Computed values

| Compound | Space group | Method | Remark | Formation enthalpy [eV/atom] | experimental value |
|---|---|---|---|---|---|
| orthorhombic ZrNbRu2Co2 | Imm2 | OFR2 | doubtful: it includes the strain energy of another functional's geometry | -0.21 | - |
| monoclinic Y2Si2O7 | P21/m | r2SCAN | - | -3.55 | - |
| rhombohedral LaY4 | R-3m | HSE06 | - | 0.05 | - |
| rhombohedral Ga2Al5Sb7 | R3m | revTPSS | doubtful: it includes the strain energy of another functional's geometry | -0.09 | - |
| orthorhombic Mg3HgTeSe3 | Ima2 | HSE06 | - | -1.05 | - |
| monoclinic Ag2InSeS2 | Cc | PET-OMAD-S (machine-learned potential) | - | -0.22 | - |
| trigonal Mg6MnAs2 | P3 | HSE06 | doubtful: it includes the strain energy of another functional's geometry | -0.18 | - |
| tetragonal TiVMoGa4 | I-4m2 | HSE06 | - | -0.31 | - |
| orthorhombic Ca2Pt2Hg | Immm | HSE06 | - | -0.88 | - |
| orthorhombic AuI | Cmcm | HSE06+D3(BJ) | - | -0.20 | AuI (P42/ncm): formation enthalpy = 0 eV/atom (powder, 298.15 K, evaluated thermochemical table) |
| orthorhombic BaPdBi2 | Cmcm | HSE06 | - | -0.81 | - |
| D022 VPd3 | - | mBEEF | doubtful: it includes the strain energy of another functional's geometry | -0.34 | - |
| orthorhombic Mn5Cr | Cmmm | WC | doubtful: it includes the strain energy of another functional's geometry | 0.07 | - |
| TiAlO3 | R3m | PBEsol | - | -2.62 | - |
| cubic BaSiBr6 | Fm-3m | r2SCAN | - | -1.30 | - |
| tetragonal Sc3NbCo4 | P4/mmm | BEEF-vdW | doubtful: it includes the strain energy of another functional's geometry | -0.30 | - |
| tetragonal Ti3Co4Al | P4/mmm | PBEsol | - | -0.51 | - |
| tetragonal K2O | P42/mnm | TM | doubtful: it includes the strain energy of another functional's geometry | -1.01 | K2O (Fm-3m): formation enthalpy = -361.5 kJ/mol (298 K) |
| PbZn5S6 | P3m1 | PBEsol | - | -0.69 | - |
| Zr4SiN5 | R-3m | PET-OMAD-S (machine-learned potential) | - | -1.53 | - |
| orthorhombic CdSnO3 | Pnma | MS2 | doubtful: it includes the strain energy of another functional's geometry | -1.62 | - |
| Fe3Co2PtNi2 | Fmmm | PBEsol | - | -0.05 | - |
| rhombohedral Li3MoO3F3 | R3 | HSE06 | - | -2.59 | - |
| hexagonal Ti3SiC4 | P-6m2 | mBEEF | doubtful: it includes the strain energy of another functional's geometry | 0.20 | - |
| Sc2SSe2 | Immm | RPA@r2SCAN | - | -2.00 | - |
| BaPtTeS6 | P312 | MS2 | doubtful: it includes the strain energy of another functional's geometry | -0.53 | - |
| tetragonal MgSc2Zr | P4/mmm | PBEsol | - | -0.05 | - |
| tetragonal Ca2FeTaO6 | P4/mmm | LDA | doubtful: it includes the strain energy of another functional's geometry | -3.00 | - |
| Fe3Rh5 | P4/mmm | PBEsol | - | 0.00 | - |
| trigonal CsGeO6Br | P312 | AM05 | - | -0.64 | - |
| CaCuTe2 | P4/mmm | MACE-MPA-0 (machine-learned potential) | - | -0.60 | - |
| Mg5ZrTa3 | C2/c | PBEsol | - | 0.15 | - |